Mg1 N2 Sn1(11-20) slab (No. 160), 5.1 Å film
functional: LDA
remark: doubtful: the gap is so narrow that the bands may be crossed or inverted
calculated electronic band gap: 0.1 eV
experimental value: bulk Mg1 N2 Sn1 (alloy, Fm-3m): band gap = 2.3 eV